{"formula": "In3O3F2", "sg": "C2/m", "xc": "DFT-HSE06", "E_f [eV/atom]": -1.82}
{"formula": "P₄Se₃", "sg": "R3m, No. 160", "case": "temperature: 600, bands: hse06, doping: 21", "xc": "Boltzmann transport at a constant relaxation time (r²SCAN's bands fitted to HSE06's, with spin-orbit coupling)", "Seebeck coefficient at 600 K and a hole concentration of 10²¹ cm⁻³ in the constant relaxation time approximation [uV/K]": 166, "hole conductivity effective mass at p = 10²¹ cm⁻³ and 600 K [mₑ]": 1.48, "p-type Fermi surface complexity factor N_v*K* (10²¹ cm⁻³, 600 K)": 3.7, "power factor S²σ at optimal hole doping at 600 K for a relaxation time of 10 fs [μW/(cm K²)]": 52.7, "doping-optimized p-type power factor along the most favorable axis at 600 K for a 10 fs scattering time [μW/(cm K²)]": 66.5, "p-type PF_best/PF_worst at 600 K and the optimal doping for the best axis": 2.6}
{"formula": "Sc₅Co₂", "sg": "C2/c, No. 15", "xc": "DFT-r2SCAN", "E_f [eV/atom]": -0.13}
{"formula": "MgMoTeO6", "sg": "P21212", "xc": "DD-r²SCANH with spin-orbit coupling", "DD-r2SCANH minimum direct gap minus fundamental gap [eV]": 0.10}
{"formula": "CuGeSi₃", "sg": "P-3m1, No. 164", "xc": "SCAN", "E_f [eV/atom]": 0.02}
{"formula": "tetragonal tungsten bronze Ba₃Ta₅O₁₅", "xc": "DFT-r2SCAN", "polarization contrast in reflectance at 633 nm [points]": 6, "redness minus yellowness (a* − b*)": 6.0}
{"formula": "MgB₂", "sg": "Cmmm, No. 65", "xc": "DFT-r2SCAN", "G [GPa]": 85, "Young's modulus E [GPa]": 212, "expt.": "MgB2 (P6/mmm): shear modulus 115.3 GPa (ceramic, resonant ultrasound spectroscopy), Young's modulus 273.5 GPa (ceramic, resonant ultrasound spectroscopy)"}
{"formula": "GaAsHI", "sg": "P3m1, No. 156", "xc": "r²SCAN+rVV10", "E_f [eV/atom]": -0.27}
{"formula": "BeAlSnP₃", "sg": "Imm2, No. 44", "xc": "DFT-r2SCAN", "cell volume per atom [Å3/atom]": 20.4}
{"formula": "Rb₁₄Cu₃₀Au₁₅", "sg": "P4/mmm, No. 123", "xc": "DFT-r2SCAN", "E_f [eV/atom]": -0.10}
{"formula": "V₂AlC MAX phase", "case": "spin-orbit: if heavy", "xc": "DFT-r2SCAN", "r2SCAN electron-phonon resistivity at 300 K in the lowest-resistivity direction, including any SOC correction [μΩ-cm]": 13.79, "ratio of worst-direction to best-direction resistivity in r2SCAN, after any SOC correction": 4.44, "Ziman resistivity ρ_e-ph at T = 77 K [μΩ-cm]": 1.08, "phonon-limited TCR at 300 K (r2SCAN, including any SOC correction) [% per K]": 0.458, "electron Drude lifetime τ_D at T = 300 K from r2SCAN, with spin–orbit correction if any [fs]": 15.6, "unscreened free-carrier plasma energy (r2SCAN meta-GGA, any SOC correction included) [eV]": 4.11}
{"formula": "CuGaSi2N4", "sg": "Pc", "xc": "DFT-HSE06", "computed minimum direct band gap [eV]": 3.36}
{"formula": "Tl₂PdSe₂", "sg": "Pbam, No. 55", "xc": "DFT-HSE06", "E_f [eV/atom]": -0.45}
{"formula": "Ga₂SbP", "sg": "I-42d, No. 122", "xc": "DFT-r2SCAN", "lattice thermal conductivity along the most conductive direction at 300 K (BTE, r2SCAN) [W/(m·K)]": 28.50}
{"formula": "LiSrAl₃", "sg": "I-4m2, No. 119", "xc": "DFT (LDA)", "computed band gap E_g [eV]": 0.00}
{"formula": "Li₂Ge₂S₅", "sg": "Imm2, No. 44", "xc": "perturbation theory for the dielectric response (r²SCAN)", "high-frequency relative permittivity used in polaron modelling": 4.73}
{"formula": "Zr₂TaB₆", "sg": "P6/mmm, No. 191", "xc": "DFT-r2SCAN", "G [GPa]": 230, "Young's modulus E [GPa]": 536}
{"formula": "Li₃Cd", "sg": "Pm-3m, No. 221", "xc": "DFT-r2SCAN", "magnetization M [μB per atom]": 0.00}
{"formula": "Zr₂MnCo₄SnSb₂", "sg": "P3m1, No. 156", "case": "double counting: fixed, bands: r2scan, kelvin: 600", "xc": "r²SCAN+DMFT at 600 K with a fixed double counting", "relative change in resistivity for a tenfold reduction in the assumed scattering rate [%]": 5, "DMFT power factor in the paramagnetic state at 600 K [μW/(cm K²)]": 1.9, "electronic contribution to the thermal conductivity of the paramagnetic phase at 600 K (DMFT) [W/(m·K)]": 2.9}
{"formula": "ZrSiO₄", "sg": "I4₁/amd, No. 141", "case": "temperature: 300", "xc": "DFT-HSE06", "maximum directional lattice thermal conductivity κ_lat at T = 300 K (BTE with HSE06 force constants) [W/(m·K)]": 23.69, "average isotopically pure lattice thermal conductivity at 300 K (BTE, HSE06) [W/(m·K)]": 21.25, "four-phonon scattering rate normalized to the total rate for heat-carrying phonons at 300 K (BTE at the HSE06 level) [%]": 4.0, "Λ at κ_cum/κ_L = 0.5 (HSE06 phonon BTE, 300 K) [nm]": 50.4, "HSE06 lattice thermal conductivity in the a direction at 300 K from the phonon BTE [W/(m·K)]": 19.43, "lattice contribution to the thermal conductivity along b at 300 K (Boltzmann transport, HSE06 hybrid functional) [W/(m·K)]": 19.43, "expt.": "thermal conductivity 0.0401 W/(cm K), or 4.01 W/(m K) (zircon, single crystal, in the basal plane, 318.7 K, natural crystal with some impurity)"}
{"formula": "Ti₂InC (10-10) surface", "sg": "P6₃/mmc, No. 194", "xc": "DFT-r2SCAN", "surface energy σ [J/m²]": 1.87}
{"formula": "Ra2PbTiO6", "sg": "Amm2", "xc": "DFT-r2SCAN", "bulk modulus B [GPa]": 107}
{"formula": "W₃Si₂O₁₃", "sg": "P1, No. 1", "xc": "r²SCAN+U", "computed minimum direct band gap [eV]": 2.54}
{"formula": "Ga₂AlP₃", "sg": "P6₃mc, No. 186", "xc": "DFT-r2SCAN", "ρ_calc [g/cm^3]": 3.52, "formation energy ΔE_cp relative to the most competing phases [meV atom⁻¹]": 4, "cohesive energy [eV/atom]": 3.83}